First-principles data

crystal, symmetry, case, functional, remark, maximum zone-center phonon frequency (no LO-TO splitting) [1/cm], experiment
Ga7As2Sb5, "R3m, No. 160", -, DFT (PBEsol), without LO-TO splitting, 247, -
LiMn3S4F2, P-3m1, -2% uniaxial strain along [11-20], rVV10, without LO-TO splitting, 350, -
Sn3Ga7, "C2/m, No. 12", -, PET-OMat-S (machine-learned potential), doubtful: it relaxed to a cell whose proportions differ from the given one's by over 8%; without LO-TO splitting, 131, -
Ag2Ba2SeTeH2, "P4mm, No. 99", -, HSE06 hybrid DFT, without LO-TO splitting, 805, -
RhAgS2, "R3m, No. 160", -, DFT (PBEsol), without LO-TO splitting, 389, -
Mg2Sn2Se3Te, Cm, -, DFT (PBEsol), without LO-TO splitting, 235, -
Nb6C2ON3, "Cm, No. 8", -1.2% biaxial strain in the (001) plane, r2SCAN meta-GGA, without LO-TO splitting, 734, -
3R-WS2, R3m, -, GFN1-xTB (tight binding), doubtful: it relaxed to a cell whose proportions differ from the given one's by over 8%; without LO-TO splitting, 445, "WS2 (P63/mmc): highest zone-centre phonon = 438 cm⁻¹ (at 300 K, by infrared reflectance, on a pressed pellet)"
CdMgSi2As4, "I-4, No. 82", +2.4% uniaxial strain along [110], r2SCAN meta-GGA, without LO-TO splitting, 391, -
NiPtCo4, "P6/mmm, No. 191", at 9 GPa, DFT (PBEsol), without LO-TO splitting, 316, -
SrLiP, "P-6m2, No. 187", +1.2% biaxial strain in the (11-20) plane, HSE06 hybrid DFT, without LO-TO splitting, 426, -
Sn3SiGe4, Cm, at 1 GPa, DFT (PBEsol), without LO-TO splitting, 338, -
Nb2SrBa3O9, "P-3m1, No. 164", "+3% uniaxial strain along [11-20], other dimensions held", r2SCAN meta-GGA, without LO-TO splitting, 813, -
magnesium orthosilicate, "Fddd, No. 70", -, DFT (PBEsol), without LO-TO splitting, 967, "Mg2SiO4 (spinel, Fd-3m): highest zone-centre phonon = 837 cm⁻¹ (powder, micro-Raman)"
Ir2NiTa, "I-4m2, No. 119", -, MACE-MPA-0 (machine-learned potential), without LO-TO splitting, 183, -
Al3CuNbTa, "R3m, No. 160", -, r2SCAN meta-GGA, without LO-TO splitting, 550, -
CuCo2Y2, "Immm, No. 71", on the lattice of Y2Ir2Cu, r2SCAN meta-GGA, doubtful; without LO-TO splitting, 230, -
AlInLi2Se2S2, "C2, No. 5", -, r2SCAN meta-GGA, without LO-TO splitting, 443, -
Al2Ga2P3Sb, "R3m, No. 160", +4.5% shear strain between [0001] and [1-100], MACE-MPA-0 (machine-learned potential), without LO-TO splitting, 434, -
Cs3Rb2CuSb2, R-3m, +1.5% shear strain between [0001] and [11-20], DFT (PBEsol), without LO-TO splitting, 235, -
SnTi2S6, C2/m, -, rVV10, without LO-TO splitting, 365, -
Mo3Nb2Hf, "Cmmm, No. 65", -, PET-OMat-S (machine-learned potential), without LO-TO splitting, 215, -
GeCu2O4, Fddd, "+2% biaxial strain in the (110) plane, other dimensions held", CHGNet 0.3.0 (machine-learned potential), without LO-TO splitting, 636, -
Zn2AgI5, "P1, No. 1", at 4.5 GPa, r2SCAN meta-GGA, without LO-TO splitting, 215, -
Au5LaF8, "I-4m2, No. 119", -, PET-MAD-S 1.6 (machine-learned potential), without LO-TO splitting, 468, -
Mg3Cd3S4Se2, "P3m1, No. 156", -, DFT (PBEsol), without LO-TO splitting, 375, -
rock-salt silver chloride, -, +0.8% uniaxial strain along [111], DFT (PBEsol), without LO-TO splitting, 118, "unstrained AgCl (Fm-3m): highest zone-centre phonon = 119 cm⁻¹ (25 K, far-infrared reflection)"
CoZr2Si2, "C2/m, No. 12", -3% uniaxial strain along [100], PET-OMat-S (machine-learned potential), without LO-TO splitting, 413, -
AlInZr2, "P4/mmm, No. 123", -, DFT (PBEsol), without LO-TO splitting, 307, -
Na2MoO2S2, C2/c, -, SevenNet-l3i5 (machine-learned potential), without LO-TO splitting, 898, -
half-Heusler BiMgCu, -, at 3 GPa, r2SCAN meta-GGA, without LO-TO splitting, 208, -
L10 IrV, "P4/mmm, No. 123", -, DFT (PBEsol), without LO-TO splitting, 247, -